DFT results

Within PET-OMat-S (machine-learned potential), ordered SnS<sub>0.4</sub>Se<sub>0.4</sub>Te<sub>0.2</sub> in R3m (on the lattice of Pb5S2Se2Te) is found to have a lowest q = 0 optical phonon frequency ν<sub>opt</sub> (minus sign if imaginary) of 15.28 cm^-1. RbHgBiF<sub>6</sub> in P312 was studied in r2SCAN, where its heat of formation equals -2.31 eV/atom. HfRh<sub>2</sub>Zn in Fm-3m was studied in PET-OMat-S (machine-learned potential) (remark: without LO-TO splitting), where its highest optical phonon frequency at Γ equals 181 cm^-1. SnCuGe in F-43m was studied in HISS, where its theoretical VBM–CBM gap equals 0.00 eV. Within r2SCAN, BeMgSe<sub>2</sub> in P-4m2 is found to have a theoretical E<sub>g</sub>^dir of 3.310 eV. Ru3RhSn8 in P422 (+2% biaxial strain in the (100) plane, other dimensions held) was studied in rev-vdW-DF2, where its theoretical VBM–CBM gap equals 0.00 eV. Al<sub>4</sub>N<sub>3</sub>P in Pmm2 was studied in PBEsol, where its polycrystalline shear wave velocity equals 5.130 km/s and its Debye temperature derived from elastic moduli equals 735.8 K. Within r2SCAN, ordered CdW<sub>0.5</sub>Mo<sub>0.5</sub>N<sub>2</sub> in P-6m2 is found to have a density of states within about 0.2 eV of the Fermi energy of 0.104 states/eV per atom. Within HSE06, ordered Sn<sub>0.25</sub>Si<sub>0.75</sub> in Cm (on the lattice of GeSi3) is found to have a theoretical VBM–CBM gap of 0.58 eV. CsAcSSe in R3m was studied in MGGAC, where its conduction-band effective mass equals 0.60 m_e. ordered In<sub>0.5</sub>Ga<sub>0.5</sub>P<sub>0.25</sub>As<sub>0.75</sub> in P3m1 was studied in SOGGA, where its cell volume per atom equals 24.4 Å³/atom. HfZr<sub>2</sub>S<sub>6</sub> in R-3 was studied in r2SCAN+D3(BJ), where its heat of formation equals -1.89 eV/atom. Within r2SCANh, ordered Hg<sub>0.25</sub>Zn<sub>0.75</sub>Se<sub>0.25</sub>Te<sub>0.75</sub> in R3m (at 1 GPa) is found to have a theoretical VBM–CBM gap of 0.82 eV. Within PBEsol, PtSb2 in Pnnm is found to have a density of states within about 0.2 eV of the Fermi energy of 0.249 states/eV per atom. CaNiAgSi<sub>2</sub> in I-4m2 was studied in PET-OMat-S (machine-learned potential), where its C<sub>44</sub> equals 48.55 GPa, its Poisson's ratio from the Hill-averaged bulk and shear moduli equals 0.308, its longitudinal sound speed in the polycrystalline material equals 5.422 km/s, its polycrystalline shear wave velocity equals 2.856 km/s and its Debye temperature derived from elastic moduli equals 367.7 K. When HgTe (F-43m) is measured, the volume is 33.50 Å³/atom (diffraction). Within r2SCAN, mercury telluride in F-43m is found to have a cell volume per atom of 35.6 Å³/atom. In experiments on unstrained HfPdSn (F-43m), the volume is 20.83 Å³/atom (diffraction). half-Heusler HfPdSn (+2.4% biaxial strain in the (111) plane) was studied in r2SCAN, where its cell volume per atom equals 21.7 Å³/atom. Ca<sub>4</sub>SnTe<sub>5</sub> in I4/mmm was studied in MACE-MPA-0 (machine-learned potential) (remark: without LO-TO splitting), where its highest optical phonon frequency at Γ equals 167 cm^-1. Within r2SCAN, Li<sub>2</sub>PtIn in F-43m is found to have a cell volume per atom of 15.8 Å³/atom. MgCu<sub>2</sub>GeSeTe<sub>3</sub> in Cm was studied in r2SCAN50, where its theoretical E<sub>g</sub>^dir equals 3.185 eV. Within PBEsol, silicon in C2/m (+2% uniaxial strain along [100]) is found to have an E(ε) − E(0) of 2.958 meV/atom and an axial stress under uniaxial loading (tensile positive) of 2.337 GPa. Within r2SCAN, MgGaAlSeS<sub>2</sub>Te in P1 (+0.8% biaxial strain in the (001) plane) is found to have an E(ε) − E(0) of 0.454 meV/atom and a mean in-plane stress σ<sub>∥</sub> (positive = tensile) of 0.350 GPa. Within HSE06, RuSeF in P3m1 is found to have a largest local magnetic moment (spin contribution) of 0.906 μB. AlSeH in P1 was studied in HSE06+D3(BJ), where its theoretical E<sub>g</sub>^dir equals 3.764 eV.